Simulation summary

Compound  Space group  System  Functional  Cell volume per atom [A^3/atom]  expt.
In4Ga2As3Sb3  No. 156  -  GGA-PBEsol  30  -
KPtH3  P63/mmc  -  rVV10  15  -
Ni3PtSi4  No. 36  -  PET-OMAD-S (machine-learned potential)  13  -
Ru2N  No. 141  -  PBEsol+SOC  11  -
tetragonal CHN  I4mm  at 2 GPa  HSE06+D3  11  -
Sr2Pb2Mg2P2BiSb  Cm  -  PET-MAD-S 1.6 (machine-learned potential)  29  -
PbTe  P63/mmc  -  MACE-MPA-0 (machine-learned potential)  36  PbTe (Fm-3m): volume = 33.36 Å³/atom (120 K, diffraction)
MnMg3O4  No. 47  (010) plane strained biaxially by +1.6%  PET-OMat-S (machine-learned potential)  10  -